DFT results

At the DFT-PBEsol level, the (110) surface of zinc-blende ZnS in F-43m (5.7 Å film) shows an EA of 3.7 eV. Measurements on it find an electron affinity of 3.8 eV ((110) face, photoemission ionisation energy minus band gap).
According to PBE+D3(BJ)-ATM, a (11-20) slab of WZ AlAs (slab thickness = 12.0 Å) has an EA of 3.8 eV. When AlAs (F-43m) is measured, the electron affinity is 3.5 eV (approximate value).
At the DFT-PBEsol level, the (100) surface of alpha-CdO4S (9.8 Å slab) shows an EA of 4.7 eV.
At the HSEsol level, a (001) slab of tetragonal AgReO<sub>4</sub> in I4<sub>1</sub>/a, tetragonal (slab thickness = 5.8 Å) shows an EA of 4.8 eV.
At the DFT-PBEsol level, a neutral vacancy on the Te sublattice (3-fold site) in a sheet of Bi<sub>2</sub>Te<sub>3</sub> (calculated in a cell of 35 atoms) shows an EA of 4.4 eV.
According to DFT-PBEsol, a (100) slab of t-ZrO<sub>2</sub> (slab thickness = 9.0 Å) has an EA of 2.1 eV. In the lab, ZrO2 (phase not stated) shows an electron affinity of 2.4 eV.
At the rev-vdW-DF2 level, a nanosheet of alpha-SnS (2-layer) shows an EA of 3.5 eV. Experimentally, SnS (Pnma) has an electron affinity of 3.65 eV (single crystal, 300 K, XPS and IPES).
According to DFT-PBEsol, a (11-20) slab of trigonal Cd<sub>2</sub>MgSeTe<sub>2</sub> in P3m1, trigonal (slab thickness = 4.5 Å) has an EA of 3.4 eV.
According to PBE0@PBE, a (110) slab of rock salt CaSe in Fm-3m, cubic (slab thickness = 12.5 Å) has an EA of 1.7 eV. When CaSe (Fm-3m) is measured, the electron affinity is 2.32 eV (temperature dependence of conductivity and thermionic emission).
At the DFT-PBE level, a (100) slab of tetragonal GeSc<sub>2</sub>Te<sub>4</sub> in I-4m2, tetragonal (slab thickness = 5.9 Å) shows an EA of 4.2 eV.
At the DFT-PBE level, a (101) slab of tetragonal MgF<sub>2</sub> (slab thickness = 7.7 Å) shows an EA of 2.4 eV.
At the DFT-PBE level, a (001) slab of strontianite (SrCO<sub>3</sub>) in Pnma, orthorhombic (slab thickness = 12.7 Å) (remark: doubtful) shows an EA of 0.9 eV.
According to DFT-PBE, a (11-20) slab of trigonal CdHg<sub>2</sub>S<sub>3</sub> in P3m1, trigonal (slab thickness = 6.2 Å) has an EA of 4.4 eV.
At the DFT-HSE06 level, a (11-20) slab of trigonal GaAl<sub>2</sub>Sb<sub>3</sub> in P3m1, trigonal (slab thickness = 4.3 Å) shows an EA of 3.5 eV.
At the PBE0@PBE level, a (100) slab of monoclinic GeSiN<sub>2</sub>O in P2<sub>1</sub>, monoclinic (slab thickness = 19.3 Å) shows an EA of 3.0 eV.
At the PBE+D3(BJ) level, a nanosheet of 1T-HfS<sub>2</sub> (3-layer) shows an EA of 5.2 eV.